Calculated properties

We ran DFT-r2SCAN on ordered Ge0.2Si0.8 [C2/m, #12] and found that its volume per atom is 20.6 A^3/atom.
When dinickel boride [I4/mcm, #140] (at 8 GPa) is calculated with r2SCAN-L, the volume per atom is 8.4 A^3/atom. In experiments on Ni2B (I4/mcm) at ambient pressure, the volume is 8.82 Å³/atom (diffraction).
When GaRu2Sc [Fm-3m, #225] is calculated with PET-OMAD-S (machine-learned potential), the volume per atom is 14.5 A^3/atom.
We ran DFT (LDA) on ordered Mg0.25Hg0.25Zn0.5S [R3m, #160] and found that its volume per atom is 21.0 A^3/atom.
When MgYZn4 [P6/mmm, #191] is calculated with DFT-HSE06, the volume per atom is 18.8 A^3/atom.
We ran PET-OMat-S (machine-learned potential) on Ba2BrCl3H2 [Pm, #6] and found that its volume per atom is 26.9 A^3/atom.
When AsGa2O8Ta [Cmmm, #65] is calculated with DFT (LDA), the volume per atom is 10.0 A^3/atom.
When Cd4Mg2SeTe5 [P3m1, #156] is calculated with GAM, the volume per atom is 36.3 A^3/atom.